crystal & space group & case & observed & functional & remark & result \\
\hline
α-lithium metaaluminate & R$\bar{3}$m & - & - & PET-OMat-S (machine-learned potential) & - & lowest optical phonon at the zone centre (negative if imaginary) 225.7 cm⁻¹ \\
CsInZr$_2$O$_6$ & P4/mmm & - & - & PBE & - & volume 14.6 Å³ per atom \\
rock-salt CrN & Fm-3m & - & volume = 8.92 Å³/atom (diffraction) & CHGNet 0.3.0 (machine-learned potential) & not the ground state & volume 9.0 Å³ per atom \\
Mg$_2$Pt$_2$TlHgSi$_2$ & P3m1 & under biaxial strain of +1.6% in the (0001) plane & - & PBE & - & volume 21.2 Å³ per atom \\